Crystal & Space group & System & Theory & Result & experimental value \\
\hline
MoNi5 & P-62m & at 20 GPa & DFT-r2SCAN & density of states N(E) averaged over approximately E$_{F}$ ± 0.2 eV 1.013 states/eV per atom & - \\
rhombohedral Al$_{4}$C$_{3}$ & R$\bar{3}$m & - & DFT-PBEsol & volume 11.5 Å³/atom & volume 11.42 Å³/atom (diffraction) \\
Sr$_{2}$ZrTiO$_{6}$ & C2/m & - & DFT-HSE06 & conduction-band effective mass 0.68 m_e & - \\
VCu & P4/mmm & - & DFT-PBEsol & elastic stiffness c44 116.0 GPa & - \\